* ZnS (Cm), neutral vacancy on the Zn sublattice (V_Zn) (site 1 of 5), 30-atom supercell: PBE+D3 theoretical maximum bandgap in the neighbourhood of the Fermi energy 1.852 eV, theoretical occupied-unoccupied gap 0.000 eV; vs lab value: undoped ZnS (phase not stated): band gap = 3.67 eV (direct)
* WMo3S6Se2 (Cm), neutral S vacancy (site 2 of 6), 24-atom cell: r²SCAN+D3(BJ) theoretical maximum bandgap in the neighbourhood of the Fermi energy 0.353 eV, theoretical occupied-unoccupied gap 0.353 eV
* O3-NaRhO2, substitutional Mg on the Na site (Mg_Na), 14.3% Mg doping, -3% biaxial strain in the (0001) plane: LAK theoretical maximum bandgap in the neighbourhood of the Fermi energy 1.847 eV, theoretical occupied-unoccupied gap 0.000 eV; vs lab value: undoped NaRhO2 (R-3m): band gap = 1.8 eV (298 K, UV-vis diffuse reflectance)
* ordered Ge1.5Si1.5N4 (Cc): PBE0@PBE theoretical maximum bandgap in the neighbourhood of the Fermi energy 5.442 eV, theoretical occupied-unoccupied gap 5.442 eV